We ran PET-OMat-S (machine-learned potential) on Mn2CoFe2 in I4mm and found that its incompressibility is 155 GPa.

When InGaO3 in R-3 is calculated with MACE-MPA-0 (machine-learned potential), the incompressibility is 171 GPa.

We ran PBE on TaNbN2 in Imm2 and found that its incompressibility is 325 GPa.

When B2NP in P3m1 is calculated with PET-OMat-S (machine-learned potential), the incompressibility is 209 GPa.

We ran EAM (force field) on AlCu2Ni in R3m (remark: doubtful: it relaxed to a cell whose proportions differ from the given one's by over 8%) and found that its incompressibility is 77 GPa.

We ran SevenNet-l3i5 (machine-learned potential) on FeY2NaO6 in R-3 and found that its incompressibility is 70 GPa.

When V2Ta2CN3 in C2/m is calculated with MACE-MPA-0 (machine-learned potential), the incompressibility is 235 GPa.

When AlGa2As3 in P3m1 is calculated with PET-MAD-S 1.6+D3(BJ) (machine-learned potential), the incompressibility is 68 GPa.

When TiBaO3 (R3m) is measured, the bulk modulus is 124 GPa (rhombohedral perovskite, 175 K, high-pressure neutron powder diffraction). When rhombohedral TiBaO3 in R3m is calculated with PET-OMAD-S (machine-learned potential), the incompressibility is 114 GPa.

We ran revPBE+D3(BJ) on Ga3P2Sb in P3m1 and found that its incompressibility is 69 GPa.

We ran PBE on MnSi2 in Fm-3m and found that its incompressibility is 120 GPa.

We ran PBEsol on MnFe3 in Pmm2 and found that its incompressibility is 324 GPa.

We ran PET-OMat-S (machine-learned potential) on Pd3CoGeSi3 in Pm and found that its incompressibility is 148 GPa.

When Cd3AsP in Cmme is calculated with PET-MAD-S 1.6 (machine-learned potential), the incompressibility is 57 GPa.

When Cu2S in Pn-3m is calculated with revPBE (remark: doubtful), the incompressibility is 65 GPa.

We ran PET-OMat-S (machine-learned potential) on MgTe3 in P-421m and found that its incompressibility is 17 GPa.

We ran PBEsol on Sc3InN4 in Cmmm and found that its incompressibility is 204 GPa.

When ZrTa in Pm-3m is calculated with EAM (force field), the incompressibility is 149 GPa.

We ran GFN1-xTB (tight binding) on Cu2ClI in R-3m and found that its incompressibility is 74 GPa.

We ran PET-OMat-S+D3(BJ) (machine-learned potential) on MoLaMgNaO6 in F-43m and found that its incompressibility is 145 GPa.

We ran GFN1-xTB (tight binding) on Ge5Sn7 in Pmm2 and found that its incompressibility is 64 GPa.

We ran MACE-MPA-0 (machine-learned potential) on AgMo in P-6m2 and found that its incompressibility is 152 GPa.

We ran Stillinger-Weber (force field) on Zn4SeTe3 in Pm and found that its incompressibility is 65 GPa.

Experiment gives PbTe (Fm-3m) a bulk modulus of 41.3 GPa (cubic, from single-crystal elastic constants). We ran RPBE on rock-salt PbTe in Fm-3m and found that its incompressibility is 34 GPa.